Computed values

[optB86b-vdW] AgAlO2 (space group P4/mmm), on the lattice of AgGaO2: average electron speed at the Fermi level = 2.075 10⁵ m/s
[LDA] GaAlN2 (space group P3m1): average high-frequency dielectric constant = 5.187, polarization-averaged long-wavelength refractive index = 2.277, optical anisotropy Δn (ne − no) = 0.037 [expt.: Al0.5Ga0.5N (alloy, P63mc): electronic permittivity 4.4 (film, in the basal plane, infrared ellipsometry)]
[PBEsol] ordered Hf0.75Zr0.25SeTe, two-dimensional (2D) nanosheet, in-plane strain: -3%, biaxial (remark: doubtful): vacuum work function = 4.9 eV
[r2SCAN] InGaO3 (space group C2/m) (remark: doubtful): reciprocal of the direction-averaged inverse hole effective mass = 0.847 m₀